DFT results

AgNaPo3Th (space group Pnma, orthorhombic) (without spin polarization) was studied in r²SCAN+rVV10, where its volume equals 31.8 Å³ per atom.
Al2CTa3(1 1 0) (space group P4_132, cubic) was studied in r2SCAN, where its work function equals 4.23 eV.
Within r²SCAN+rVV10, GeSi3 (space group R-3m, rhombohedral) is found to have a volume of 20.6 Å³ per atom.
Within r2SCAN, Mo36N19 (space group Cm, monoclinic) is found to have a volume of 11.8 Å³ per atom.
Within r2SCAN, AgMgO4RbSn (space group P2_1/c, monoclinic) is found to have a density of 5.97 g/cm³, an energy above competing phases of 37 meV/atom and a cohesive energy of 4.25 eV/atom.
Within r2SCAN, Mo3TcV4 (space group R-3m, rhombohedral) is found to have a calculated band gap of 0.00 eV.
Within r2SCAN, Hf3C2N (space group P-3m1) is found to have a calculated band gap of 0.00 eV.
Within OFR2, NPbTi2 (space group P6_3/mmc, hexagonal) is found to have a formation energy of -1.05 eV per atom.
TiTa15Pt16Ga16 (space group I-43m) was studied in r2SCAN, where its density equals 13.34 g/cm³, its energy above competing phases equals 11 meV/atom, its cohesive energy equals 6.12 eV/atom and its states at Fermi level equals 0.34 per eV per atom.
Within r2SCAN, CNTa2 (space group P6_3/mmc, hexagonal) is found to have a bulk modulus of 341 GPa.
Ga2Ir2Sn (space group P6_3/mmc, hexagonal) was studied in r2SCAN, where its density equals 11.95 g/cm³, its cohesive energy equals 4.93 eV/atom and its states at Fermi level equals 0.391 per eV per atom.
BeGe3HfSeZr (space group P4/nmm, tetragonal) was studied in r2SCAN, where its mean surface energy of the equilibrium shape equals 0.63 J/m², its share of the equilibrium shape on its main form of face equals 65 %, its flatness of the equilibrium shape equals 3.98, its elongation of the equilibrium shape equals 1, its sphericity of the equilibrium shape equals 0.69 and its formation energy of a 5 nm particle equals -0.593 eV per atom.
Within r²SCAN+rVV10, Th3Tl5 (space group Cmcm, orthorhombic) is found to have a shear modulus of 32 GPa and a Young's modulus of 84 GPa.
Within r2SCAN, La2O7Po2 (space group Fd-3m, cubic) is found to have a formation energy of -2.31 eV per atom.
Within r²SCAN+U, the point defect V_{O}^0 in delafossite AgFeO2 (space group R-3m, rhombohedral) is found to have a change of the net moment by a vacancy of 0.00 μB.
Within r²SCAN+rVV10, SnAs2 (space group Pa-3) is found to have a magnetic moment of 0.00 μB per atom.
La3NbO7 (space group Cmcm, orthorhombic) (ion: O, by: vacancy, directions: 1) was studied in a learned potential (on structures that it relaxed and DFT didn't), where its migration barrier for O by vacancies along the easiest path, by a learned potential equals 1.10 eV.
Within PET-MAD corrected by r²SCAN+U, by classical dynamics, AcGaO3 (space group R-3c, rhombohedral) (element: O, temperature: 1200, vacancies: 2) is found to have a log10 of O's tracer diffusion coefficient (or its upper limit) at 1200 K with 2% of its sites empty, in dynamics under a potential corrected by DFT of -6.97 cm²/s, a log ionic conductivity of O (or its upper limit) at 1200 K with 2% of its sites empty of -1.47 log₁₀ of S/cm and an activation energy of O's diffusion with 2% of its sites empty, in dynamics under a potential corrected by DFT of 0.69 eV.
Within r2SCAN, AlGaLi2N4Sr2 (space group P-1, triclinic) is found to have an electronic permittivity by r2SCAN of 5.32.
Cu2Zn3Zr(21-30) (space group P6/mmm, hexagonal) was studied in r2SCAN, where its surface energy equals 1.64 J/m².
N18Ta35W(1 0 -1) (space group P1, triclinic) was studied in r2SCAN, where its surface energy equals 2.67 J/m².
Within HSE06, orthorhombic GeS (space group Pnma, orthorhombic) is found to have a volume of 21.9 Å³ per atom. Experimentally, it has a volume of 20.48 Å³/atom (diffraction).
Ba6N6OOs2 (space group R-3, rhombohedral) was studied in r2SCAN, where its formation energy equals -0.99 eV per atom.
KMg3O15Sb3Sn2(0001) (space group P-3, trigonal) was studied in r²SCAN+rVV10, where its semilocal ionisation energy equals 3.71 eV and its semilocal electron affinity equals 0.47 eV.
GeRh2Sb(0 1 1) (space group Pmc2_1, orthorhombic) was studied in r2SCAN, where its surface energy equals 1.45 J/m².
sapphire (Al2O3) was studied in a search for hops corrected in HSE06 (with a learned potential, which alone relaxed some or all structures), where its migration barrier for interstitial Cu along the easiest path, by HSE06 equals 1.85 eV.
CrGdSc22Se24Te12 (space group Pm, monoclinic) was studied in r²SCAN+rVV10, where its density equals 4.81 g/cm³, its energy above competing phases equals 49 meV/atom and its cohesive energy equals 4.98 eV/atom.
The point defect H_{i} in Ge2RuS14Sm6 (space group P3, trigonal) was studied in the study of a defect in DD-RSH-CAM (with r²SCAN's lattice and size correction) (remark: 4f levels left out), where its defect's donor level by DD-RSH-CAM, below the conduction-band bottom equals 1.30 eV, its defect's acceptor level by DD-RSH-CAM, above the valence-band top equals 1.33 eV, its defect's deepest level by DD-RSH-CAM, from the nearer band edge equals 1.30 eV and its formation energy of interstitial H⁺ at the valence-band top, from H2 gas, by DD-RSH-CAM equals 0.31 eV.
Within HSEsol, Pb31PdSe32 (space group C2/m) is found to have a magnetic moment of 0.00 μB per atom.
CeNi3(10-11) (space group P6_3/mmc, hexagonal) (without spin polarization) was studied in r²SCAN+rVV10, where its surface energy equals 1.92 J/m².
Be8BiPbSi8Zr9 (space group P2/m, monoclinic) was studied in r2SCAN, where its volume equals 16.1 Å³ per atom.
Cr11O15Cl3 (space group R-3) was studied in r²SCAN+U+rVV10, where its magnetic moment equals 0.00 μB per atom.